We ran DFT (r2SCAN) on B2 CoAl (Pm-3m) and found that its density of states within about 0.2 eV of the Fermi level is 0.357 states/eV per atom.
When trigonal Ge2Sn (P3m1) is calculated with rSCAN, the density of states within about 0.2 eV of the Fermi level is 0.037 states/eV per atom.
We ran LDA (VWN) on NbSn2S6 (P-3m1) (at 3 GPa) and found that its density of states within about 0.2 eV of the Fermi level is 0.255 states/eV per atom.
We ran PW91 on face-centered cubic cobalt metal and found that its density of states within about 0.2 eV of the Fermi level is 1.174 states/eV per atom, its mean Fermi velocity is 3.739 10⁵ m/s, its spin polarisation near the Fermi level is -73.83 % and its largest spin moment on one atom is 1.726 μB. In experiments on Co (cubic close-packed (fcc), nanocrystalline, Fm-3m), the ordered moment is 1.8 μB (film, 21.6 nm, for Co, 300 K, SQUID magnetometry).
When Pt2GeSi (P21/m) (+1% biaxial strain in the (010) plane) is calculated with DFT-PBE, the density of states within about 0.2 eV of the Fermi level is 0.276 states/eV per atom, the energy relative to the unstrained cell is 1.956 meV/atom and the mean in-plane stress, positive in tension is 1.987 GPa.
When AgAl4 (P-6m2) is calculated with DFT (LDA), the density of states within about 0.2 eV of the Fermi level is 0.356 states/eV per atom.
We ran AM05 on monoclinic CuZn4 (C2/m) (+1% [100] uniaxial strain) and found that its density of states within about 0.2 eV of the Fermi level is 0.175 states/eV per atom.
We ran DFT-PBEsol on orthorhombic RhCo3 (Cmmm) and found that its density of states within about 0.2 eV of the Fermi level is 1.324 states/eV per atom, its spin polarisation near the Fermi level is -57.13 % and its largest spin moment on one atom is 1.902 μB.